Computed values

When S (space group R-3) is calculated with optB86b-vdW, the volume is 22.8 Å³ per atom. As measured, it has a volume of 23.56 Å³/atom (183 K, diffraction).
When Zn4P2Te (space group No. 227) is calculated with r2SCAN+rVV10, the volume is 20.7 Å³ per atom.